* ScPb (Cmcm): TM volume 25 Å³ per atom
* NaGaSe2 (I4/mcm, No. 140): DFT (PBEsol) volume 22 Å³ per atom
* TiRhAs (F-43m, No. 216), ε_[111] = +2%, uniaxial: SCAN+rVV10 volume 17 Å³ per atom [experiment: unstrained TiRhAs (Pnma): volume = 14.88 Å³/atom (diffraction)]
* RbBaBi (P6_3/mmc, No. 194): HSE06 hybrid DFT volume 43 Å³ per atom
* In3NSb2 (I-4m2, No. 119): DFT (PBEsol) volume 27 Å³ per atom
* Mg3Au2Ag (P4/mmm): BEEF-vdW volume 19 Å³ per atom
* MoNiGe (Pnma, No. 62): MACE-MPA-0 (machine-learned potential) volume 13 Å³ per atom
* In3PAs2 (P3m1, No. 156): DFT-LDA volume 27 Å³ per atom
* TiNb5 (Cmmm, No. 65), pressure: 10 GPa: HSE06 hybrid DFT volume 17 Å³ per atom
* TiRuAl2 (F-43m, No. 216), biaxially strained by +2.4% in the (001) plane: PET-MAD-S 1.6 (machine-learned potential) volume 15 Å³ per atom
* Sc3SiC (Pm-3m): AM05 volume 17 Å³ per atom
* ordered Mg0.25Cd0.75F2 (Immm, No. 71): r2SCAN meta-GGA volume 14 Å³ per atom
* Ga4N2AsSb (Pmm2, No. 25): PET-MAD-S 1.6 (machine-learned potential) volume 18 Å³ per atom
* Ca2SnO4 (Pbam), at 6 GPa: DFT (PBEsol) volume 12 Å³ per atom [experiment: Ca2SnO4 (Pbam) at ambient pressure: volume = 13.02 Å³/atom (diffraction)]
* BeSe (P4/nmm, No. 129), ε_[100] = +0.5%, uniaxial: GFN1-xTB (tight binding) volume 19 Å³ per atom
* Al2NP (R3m, No. 160), biaxially strained by -3% in the (0001) plane: r2SCAN meta-GGA volume 14 Å³ per atom
* ordered Ta0.5Nb2.5V2 (Amm2, No. 38): DFT (PBEsol) volume 16 Å³ per atom
* ordered Sn0.9Si0.1 (I-4, No. 82): r2SCAN meta-GGA volume 34 Å³ per atom
* RbKCu2O2 (Amm2, No. 38): r²SCAN+D4 volume 22 Å³ per atom
* Na4AuIBrCl (P2/m, No. 10): DFT (PBEsol) volume 27 Å³ per atom
* Ti2VC (P6_3/mmc, No. 194): PET-OMat-S (machine-learned potential) volume 13 Å³ per atom
* VSb2 (I4/mcm): DFT (PBEsol) volume 19 Å³ per atom [experiment: volume = 20.18 Å³/atom (293 K, diffraction)]
* ZrNbAl (I4/mmm, No. 139): r²SCAN+SOC volume 19 Å³ per atom
* Ba6S5Te (C2/m, No. 12): r2SCAN meta-GGA volume 35 Å³ per atom
* VRuNi (P-6m2, No. 187): HSE06 hybrid DFT volume 12 Å³ per atom
* SrN3I (P2_1/m, No. 11): DFT (PBEsol) volume 20 Å³ per atom
* ZrTiGe (P-62m, No. 189): TPSS volume 18 Å³ per atom
* Sr3YO (Pm-3m): optB88-vdW volume 31 Å³ per atom
* VCo3Al2 (P4/mmm, No. 123): DFT (PBEsol) volume 11 Å³ per atom
* Sc3MgAg2 (P4/mmm, No. 123): r²SCAN+SOC volume 21 Å³ per atom
* MgAgAs-type TiPtGe: r2SCAN meta-GGA volume 18 Å³ per atom
* BaPt2BAs (I4mm, No. 107): DFT (PBEsol) volume 19 Å³ per atom